Benchmark for Ti5Ga3 (P63/mcm)

Lattice constant c. In the lab it is 5.288 Å (diffraction). Calculations give 5.225 Å with GGA-PBEsol.

Lattice constant a. In the lab it is 7.604 Å (diffraction). Calculations give 7.541 Å with GGA-PBEsol.

Volume. Experiment gives 16.55 Å³/atom (diffraction). Calculations give 16.65 Å³/atom with GGA-PBE, 16.31 Å³/atom with r2SCAN+rVV10 and 16.45 Å³/atom with r²SCAN.